DFT results

Compound  Symmetry  System  Theory  Remark  Result  measured
tetragonal ordered Hf₀.₇₅Zr₀.₂₅O₂  P4̄2m  -  revPBE  doubtful  hole effective mass (harmonic mean over directions) 1.253 m0  -
tetragonal Ba₂SrZr₃O₉  P4/mmm  -  rigid-ion Morse (force field)  -  bulk modulus B 181 GPa  -
monoclinic SnMoO₅  Pm  -  GGA-PBE  -  V/N 14 Å^3/atom  -
hcp yttrium  P6₃/mmc  -  PBEsol+SOC  -  electronic DOS in a window of about ±0.2 eV centered on the Fermi energy 1.942 states/eV per atom; Fermi-surface average of v_F 2.635 10⁵ m/s  -
rhombohedral Ba₂BiTaO₆  R3̄  +1% biaxial strain in the (0001) plane  revTPSS  -  V/N 16 Å^3/atom  -
monoclinic ordered In₀.₇₅Ga₀.₂₅P  Cm  +0.5% biaxial strain in the (100) plane  GGA-PBE  -  V/N 25 Å^3/atom  -
SrPt2As2  P4/nmm  -  LDA  -  electronic DOS in a window of about ±0.2 eV centered on the Fermi energy 0.559 states/eV per atom  -
rhombohedral Pt₃Se₄S₂  R3  +2% biaxial strain in the (0001) plane  MS2  doubtful  electronic DOS in a window of about ±0.2 eV centered on the Fermi energy 0.128 states/eV per atom  -
YTaO4  P-4m2  -  rSCAN  doubtful: it includes the strain energy of another functional's geometry  ΔE_f -3.4 eV/atom  YTaO4 (M' monoclinic, P2/c): formation enthalpy = -2067 kJ/mol (powder, 298 K, oxide melt solution calorimetry with literature oxide enthalpies)
tetragonal ordered InTe₀.₅Se₀.₅  P4/mmm  -  PET-MAD-S 1.6 (machine-learned potential)  -  V/N 26 Å^3/atom  -
orthorhombic Fe₃Co₇  Amm2  +2% biaxial strain in the (001) plane, other dimensions held  GGA-PBEsol  -  nearest-neighbor distance averaged over all atoms 2.460 Å; smallest first-neighbour distance of iron 2.471 Å; longest Fe–neighbour distance in the first coordination sphere 2.528 Å  -
orthorhombic Ta₄C₃N  Fmm2  +2.25% shear strain between [100] and [010]  GGA-PBEsol  -  electronic DOS g(E_F) 0.615 states/eV per atom; strain energy 2.346 meV per atom; stress in shear 2.995 GPa  -
Re6SnGeC2  P4/mmm  -  GGA-PBE  -  computed band gap E_g 0.0 eV  -
trigonal ScInGa₂O₆  P3̄m1  -  SevenNet-l3i5+D3(BJ) (machine-learned potential)  -  G_Hill 75.47 GPa; E_VRH 198.4 GPa; elastic tensor component C11 267.6 GPa; elastic tensor component C12 143.3 GPa; elastic tensor component C13 129.5 GPa; elastic tensor component C33 265.6 GPa  -
rhombohedral perovskite lanthanum cobaltite  -  -  RPBE  -  electronic DOS in a window of about ±0.2 eV centered on the Fermi energy 0.742 states/eV per atom; spin polarization P close to the Fermi level -69.78 %; maximum site-projected spin moment 1.171 μB  -
trigonal As₂PI  P3m1  -  PET-OMat-S (machine-learned potential)  doubtful: it includes the strain energy of another functional's geometry  ΔE_f 0.1 eV/atom  -